Crystal; Symmetry; Case; Method; Theoretical electronic band gap [eV]; expt.
wurtzite beryllium monoxide; -; -; r2SCAN; 8.5; band gap 10.6 eV (wurtzite)
KMgP; #129; -; HSE06; 2.6; -
rock salt barium monosulfide; -; biaxial ε∥ = -1.5%, (111) plane; PBE0; 3.8; unstrained BaS (Fm-3m): band gap 4.0 eV
NaYSe2; #166; biaxial ε∥ = -2.4%, (0001) plane; PBEsol; 1.5; -
rock salt strontium monoxide; -; -; PBE0@PBE; 5.8; band gap 5.7 eV
body-centered cubic elemental rubidium; -; (001) biaxial strain, ε∥ = +1.6%, ε⊥ = 0; r2SCAN; 0.0; unstrained Rb (Im-3m): band gap 0 eV (a metal, no gap)
LiF; Fm-3m; -; HSE06; 11.6; band gap 14.2 eV (bulk)
scandium diboride; #191; at the lattice parameters of YB2; LDA (VWN); 0.0; unstrained ScB2 (P6/mmm): band gap 0 eV (a metal, no gap)
L12 ScPt3; Pm-3m; +1.5% uniaxial strain along [001]; PBEsol; 0.0; -
rock salt potassium fluoride; -; -; GW (G0W0 from PBE); 9.8; band gap 10.9 eV
RbO3F; #160; -; GW (G0W0 from PBE); 5.4; -
CsSnP; P4/nmm; -; RPBE; 0.8; -
HfSiO4; I41/amd; at 12 GPa; HSE06@PBE; 7.7; HfSiO4 (amorphous) at ambient pressure: band gap 6.0 eV
InAlO3; R3m; -2.4% biaxial strain in the (0001) plane; r2SCAN; 3.2; -
Ga2AlN3; #119; biaxial ε∥ = +1%, (001) plane; HSE06; 3.7; Ga2AlN3 (alloy, P63mc): band gap 4.09 eV (film, photoluminescence peak)
Pb2SnS3; #139; -; LAK; 0.5; -